According to DFT (PBE), RuCu₃ (P4/mmm) (shear strain of +4.5% between the [110] and [001] directions) has an electronic density of states near the Fermi level (within about 0.2 eV) of 0.801 states/eV per atom and an average v_F of 4.206 10⁵ m/s.

According to DFT (PBEsol), SnCdS2 (P4mm) (at 0.5 GPa) (remark: doubtful) has an electronic density of states near the Fermi level (within about 0.2 eV) of 0.172 states/eV per atom.

According to DFT-LDA, CaTi₂Pb₂ (P4/nmm) has an electronic density of states near the Fermi level (within about 0.2 eV) of 1.702 states/eV per atom.

At the DFT (PBEsol) level, K₂AgF₄ (I4/mmm) shows an electronic density of states near the Fermi level (within about 0.2 eV) of 0.396 states/eV per atom.

According to DFT (PBE), β-Zr (Im-3m) (at 1.5 GPa) has an electronic density of states near the Fermi level (within about 0.2 eV) of 1.767 states/eV per atom and an average v_F of 4.078 10⁵ m/s.

According to DFT-LDA, NiCu₂ (Immm) has an electronic density of states near the Fermi level (within about 0.2 eV) of 0.532 states/eV per atom and an average v_F of 4.911 10⁵ m/s.

At the AM05 level, BaAlSi (P6̄m2) shows an electronic density of states near the Fermi level (within about 0.2 eV) of 0.571 states/eV per atom and an average v_F of 4.230 10⁵ m/s.

At the DFT (PBE) level, Sb₂RuFeO₆ (C2/m) shows an electronic density of states near the Fermi level (within about 0.2 eV) of 0.614 states/eV per atom, a spin polarization ratio near the Fermi energy of -44.17 % and a maximum local spin moment of 3.274 Bohr magnetons.

According to DFT (r2SCAN), WMoN2 (P3m1) (at 2 GPa) has an electronic density of states near the Fermi level (within about 0.2 eV) of 0.308 states/eV per atom.

At the revPBE level, a sheet of MnCoSeTe (remark: doubtful) shows an electronic density of states near the Fermi level (within about 0.2 eV) of 0.881 states/eV per atom, a spin polarization ratio near the Fermi energy of 32.77 % and a maximum local spin moment of 2.959 Bohr magnetons.

At the DFT (PBE) level, NbZrO₄ (P4̄m2) shows an electronic density of states near the Fermi level (within about 0.2 eV) of 0.648 states/eV per atom.

According to SCAN, AgCuAl (Imm2) (at 6 gigapascals) has an electronic density of states near the Fermi level (within about 0.2 eV) of 0.209 states/eV per atom and an average v_F of 11.45 10⁵ m/s.

According to DFT-LDA, HfNiGe₂ (Pmc2₁) ((001) biaxial strain, ε = +1%) has an electronic density of states near the Fermi level (within about 0.2 eV) of 0.567 states/eV per atom.

According to DFT-LDA, HfNb₂CN₂ (I4mm) (cell parameters taken from TiNb₂CN₂) has an electronic density of states near the Fermi level (within about 0.2 eV) of 0.314 states/eV per atom.

According to DFT-LDA, TaGe2 (I4/mmm) (+1% uniaxial strain along [100]) has an electronic density of states near the Fermi level (within about 0.2 eV) of 0.268 states/eV per atom, an average v_F of 7.939 10⁵ m/s, a total energy per atom referenced to zero strain of 0.995 meV per atom and a stress along the uniaxial loading direction (positive for tension) of 2.109 GPa.

According to DFT (r2SCAN), IrSn₂ (Fm3̄m) has an electronic density of states near the Fermi level (within about 0.2 eV) of 0.408 states/eV per atom, an average v_F of 8.069 10⁵ m/s, an arithmetic mean of the Voigt and Reuss shear moduli of 36.76 GPa, an isotropic Young's modulus in the Voigt–Reuss–Hill (VRH) scheme of 100.7 GPa, a single-crystal elastic constant C11 of 183.8 GPa and a single-crystal elastic constant C12 of 101.8 GPa.

According to revPBE, a sheet of VZrS4 has an electronic density of states near the Fermi level (within about 0.2 eV) of 0.491 states/eV per atom, a spin polarization ratio near the Fermi energy of 86.16 % and a maximum local spin moment of 0.951 Bohr magnetons.

According to DFT (r2SCAN), ordered Hf₀.₂₅Ti₀.₇₅Si₀.₅Ge₀.₅ (Pm) (uniaxial strain ∥ [100]: -1%) has an electronic density of states near the Fermi level (within about 0.2 eV) of 0.259 states/eV per atom.

At the DFT (PBE) level, Pt2SSe2Te (Pm) (-3.6% biaxial strain in the (100) plane) shows an electronic density of states near the Fermi level (within about 0.2 eV) of 0.243 states/eV per atom.

According to DFT (PBE), a 2D slab of VSnS₂Se₂ has an electronic density of states near the Fermi level (within about 0.2 eV) of 0.515 states/eV per atom, a spin polarization ratio near the Fermi energy of 64.41 % and a maximum local spin moment of 0.993 Bohr magnetons.

According to rev-vdW-DF2, YNbSe₂Te₂ (P6̄m2) (at 2 gigapascals) has an electronic density of states near the Fermi level (within about 0.2 eV) of 0.980 states/eV per atom.

At the DFT-LDA level, ordered Ta₀.₅Nb₀.₅ZrSi₂ (Pmmm) shows an electronic density of states near the Fermi level (within about 0.2 eV) of 0.489 states/eV per atom.

According to DFT (PBE), PbAlAsSe (P4/mmm) (cell parameters taken from SnAlAsSe) has an electronic density of states near the Fermi level (within about 0.2 eV) of 0.230 states/eV per atom and an average v_F of 9.949 10⁵ m/s.

According to r2SCAN+rVV10, Ti2PbCN2 (P3m1) (on the lattice of Ti2NiCN2) (remark: doubtful) has an electronic density of states near the Fermi level (within about 0.2 eV) of 0.138 states/eV per atom.

At the DFT-LDA level, GaAl (C2/m) (+3% biaxial strain in the (001) plane) (remark: doubtful: the k-mesh, or the interpolation on it, may be too coarse) shows an electronic density of states near the Fermi level (within about 0.2 eV) of 0.374 states/eV per atom.

At the DFT (PBE) level, fcc Co shows an electronic density of states near the Fermi level (within about 0.2 eV) of 1.189 states/eV per atom, an average v_F of 3.695 10⁵ m/s, a spin polarization ratio near the Fermi energy of -74.44 %, an arithmetic mean of the Voigt and Reuss shear moduli of 101.1 GPa, an isotropic Young's modulus in the Voigt–Reuss–Hill (VRH) scheme of 261.5 GPa and a single-crystal elastic constant C11 of 291.3 GPa. In the lab, it shows a Young's modulus of 199.7 GPa (β (fcc), 298 K) and a C11 of 225 GPa (298 K). In the lab, Co (ε, hexagonal, P63/mmc) shows a shear modulus of 76 GPa.

At the revPBE+SOC level, NbReSi (P6̄2m) shows an electronic density of states near the Fermi level (within about 0.2 eV) of 0.691 states/eV per atom.

At the DFT (r2SCAN) level, TiCu (P4/nmm) ((001) biaxial strain, ε = -3%) shows an electronic density of states near the Fermi level (within about 0.2 eV) of 0.535 states/eV per atom and an average v_F of 4.399 10⁵ m/s.

According to DFT (PBE), IrPtGeSi (Pm) has an electronic density of states near the Fermi level (within about 0.2 eV) of 0.159 states/eV per atom.

At the DFT (PBEsol) level, Ti₂CN (R3̄m) ((0001) biaxial strain, ε = +3%) shows an electronic density of states near the Fermi level (within about 0.2 eV) of 0.327 states/eV per atom, an average v_F of 5.871 10⁵ m/s, a total energy per atom referenced to zero strain of 30.87 meV per atom and an avg. in-plane stress (+ = tension) of 16.69 GPa.

According to DFT (r2SCAN), InBSb₂ (R3m) (at 3 gigapascals) has an electronic density of states near the Fermi level (within about 0.2 eV) of 0.165 states/eV per atom and an average v_F of 4.408 10⁵ m/s.

At the LDA (VWN) level, WCrP2Cl2 (P-6m2) (at 1.5 GPa) shows an electronic density of states near the Fermi level (within about 0.2 eV) of 0.812 states/eV per atom.